First-principles data

In the lab, unstrained CdS (F-43m) shows a volume of 24.81 Å³/atom (diffraction). PBEsol+D3(BJ) gives zinc-blende CdS in F-43m (-1.5% uniaxial strain along [001]) a volume of 24 Å³ per atom.
DFT (PBEsol) predicts that TiZr2O6 in I4/mmm has a density ρ of 5.847 g/cm3, an average nearest-neighbor distance ⟨d$_{NN}$⟩ of 2.146 Å, a unit-cell edge length a of 3.521 Å, a c-axis length of 14.95 Å and an average of the 8 shortest interatomic distances from the Ti site of 2.123 Å.
PET-MAD-S 1.6 (machine-learned potential) gives Si$_{2}$GeSn in Pmm2 (remark: without LO-TO splitting) a top zone-centre optical mode of 454 cm-1.
DFT (PBEsol) gives AgIn$_{3}$As$_{2}$Se$_{2}$ in P$\bar{4}$m2 a density ρ of 5.673 g/cm3, an average nearest-neighbor distance ⟨d$_{NN}$⟩ of 2.618 Å, a unit-cell edge length a of 4.278 Å, a c-axis length of 12.15 Å and an average of the 4 shortest interatomic distances from the Ag site of 2.604 Å.
hybrid DFT (HSE06) predicts that HfSiC2 in R3m has a theoretical energy band gap of 2.0 eV.
DFT (PBE) gives CoCuSn$_{2}$ in P$\bar{3}$m1 a density of electronic states g(E) within roughly 0.2 eV on either side of the Fermi level of 0.621 states/eV per atom and a mean Fermi speed of 5.562 10⁵ m/s.
vdW-DF-C09 predicts that NiCdO$_{4}$ in Amm2 has a theoretical energy band gap of 0.0 eV.
In the lab, YNi (Pnma) shows a volume of 20.34 Å³/atom (diffraction). DFT (PBEsol) gives YNi in Pm-3m a volume of 18 Å³ per atom.